Calculated properties

Compound	Symmetry	Case	Method	Calculated electronic band gap [eV]	measured
orthorhombic In$_{2}$AlAs$_{3}$	Imm2, orthorhombic	on the lattice of In2AlP3	DFT (PBEsol)	0.9	-
SnS2	I-42d	-	HSE06@PBE	2.8	SnS2 (P-3m1): band gap = 2.34 eV (indirect absorption edge at 5-300 K)
AlAs	-	+3% uniaxial strain along [110], other dimensions held	GW (G0W0 from PBE)	1.9	unstrained AlAs (zinc blende, F-43m): band gap = 2.2 eV (300 K)
Pb3Se2Te	P-3m1	-	AM05	0.5	-
MoCoCu2	P4mm	on the lattice of TiCoCu2	DFT (PBE)	0.0	-
α-GeTe	-	-3% biaxial strain in the (0001) plane, other dimensions held	DFT (r2SCAN)	0.2	unstrained GeTe (distorted rock salt, R3m): band gap = 0.6 eV
cubic Rb$_{4}$I$_{3}$F	Pm-3m, cubic	-	HSE06@PBE	5.1	-
sulvanite Cu$_{3}$NbSe$_{4}$	-	-	hybrid DFT (HSE06)	2.3	optical gap = 2.17 eV (from a Tauc plot for direct transitions, at an unstated temperature, by diffuse reflectance, on a powder)
rhombohedral RbO$_{3}$Cl	R3m, rhombohedral	-	GW (G0W0 from PBE)	8.7	-
tetragonal CdZn$_{2}$SSe$_{2}$	I-4m2, tetragonal	-	HSE06@PBE	2.1	-
wurtzite AlN	P63mc	-1% biaxial strain in the (0001) plane	DFT (PBEsol)	4.3	unstrained AlN (adamantine, P63mc): band gap = 6.2 eV (300 K)
delta′-NbN	-	at 4 GPa	PW91	0.0	NbN (δ, cubic, Fm-3m) at ambient pressure: band gap = 0 eV (a metal, no gap)